DFT-PBEsol gives Pd3In (space group Pm-3m) a DOS near EF (about ±0.2 eV) of 0.826 states/eV per atom, a mean carrier speed at the Fermi energy of 3.512 10⁵ m/s, a polycrystalline shear modulus in the Voigt-Reuss-Hill approximation of 48.66 GPa, a Young's modulus (Voigt–Reuss–Hill average) of 133.5 GPa, an elastic stiffness coefficient c11 of 205.4 GPa and an elastic stiffness coefficient c12 of 156.8 GPa. PET-OMat-S (machine-learned potential) predicts that Sr3As2 (space group P-3m1) (remark: doubtful: it relaxed to a cell whose proportions differ from the given one's by over 8%) has an atomic volume of 34.3 Å^3/atom. DFT-r2SCAN gives TiNbCo4Ag2 (space group P-4m2) (remark: doubtful: the cells may be in different spin or electronic states, so their differences needn't come from the stated change) a net spin moment of 0.10 Bohr magnetons per atom. MACE-MPA-0 (machine-learned potential) predicts that ordered Ge0.5Si0.5O2 (space group P-42_1m) ((100)-plane biaxial strain: +1.6%) has an energy relative to the unstrained structure of 6.736 meV per atom and a mean in-plane normal stress in the tension-positive convention of 7.545 GPa. DFT-r2SCAN predicts that Cu4In2Al2S6TeSe (space group P1) (pressurized to 1.5 GPa) has a calculated energy gap of 1.03 eV. DFT-HSE06 predicts that MgW5Se8 (space group F-43m) has a calculated lowest direct band-gap energy E_dir of 0.726 eV and a harmonic average of the effective mass of holes over crystal directions of 1.248 m_0. B1WC predicts that Sr2HfTiO6 (space group P4/mmm) has a photon energy at which the absorption coefficient reaches 10 μm⁻¹ of 4.461 eV, a reflectivity R(λ = 589 nm) of 13.11 %, a n at 589 nm of 2.135, an extinction coefficient at 589 nm of 0.000, a n at 193 nm of 2.034 and an extinction coefficient at 193 nm of 0.581. DFT-r2SCAN gives TiRh4Al5 (space group P4/mmm) a mass per unit volume of 7.151 g cm⁻³, an avg. NN distance rNN of 2.593 Å, an a-axis lattice constant of 2.955 Å, a cell parameter along the c axis of 15.81 Å and a Ti-site bond length averaged over the 12 nearest neighbours of 2.863 Å. SCAN+rVV10 predicts that CoRuSb2 (space group P21/m) has a DOS near EF (about ±0.2 eV) of 0.370 states/eV per atom. PET-OMat-S (machine-learned potential) predicts that Zn4SSe2Te (space group C222) has a polycrystalline shear modulus in the Voigt-Reuss-Hill approximation of 26.91 GPa, a Young's modulus (Voigt–Reuss–Hill average) of 69.23 GPa, a Poisson's ratio (Hill) of 0.286, an isotropic aggregate VP of 4.244 km s⁻¹, a S-wave velocity of the polycrystalline material of 2.322 km s⁻¹ and a Debye temperature ΘD from the average sound velocity of 266.9 K. DFT-PBEsol gives Nb2MoWPt2Al10 (space group Fmm2) (pressurized to 7.5 GPa) a calculated energy gap of 0.00 eV. When unstrained S (Fddd) is measured, the volume is 25.76 Å³/atom (298 K, diffraction). MACE-MPA-0+D3(BJ) (machine-learned potential) predicts that S (space group P3221) (+1.5% biaxial strain in the (11-20) plane) has an atomic volume of 26.2 Å^3/atom.